First-principles data

With optPBE-vdW, we obtain for Fe2CoPt3 in No. 10 a volume of 14.0 Å³/atom.
With optB86b-vdW, we obtain for PdIn in Pm-3m (+2.4% biaxial strain in the (110) plane) a volume of 17.9 Å³/atom.
Calculations on La2OS2 in No. 129 with r²SCAN+D3(BJ) yield a volume of 24.0 Å³/atom.
Calculations on C4H10Se in No. 1 with HSE06+D3(BJ) yield a volume of 9.5 Å³/atom.
In the lab, C7H5F2NO (P21) shows a volume of 10.34 Å³/atom (123 K, diffraction). Calculations on C7H5F2NO in No. 4 with rVV10 yield a volume of 9.8 Å³/atom.
Calculations on In4GaN5 in I4/m with GFN1-xTB (tight binding) yield a volume of 13.6 Å³/atom.
When unstrained LiCrO2 (R-3m) is measured, the volume is 8.76 Å³/atom (diffraction). Calculations on LiCrO2 in No. 12 ((001) in-plane biaxial strain of -0.75%) with DFT-PBEsol yield a volume of 8.4 Å³/atom.
With DFT-PBEsol, we obtain for PtAlNi in No. 156 a volume of 13.2 Å³/atom.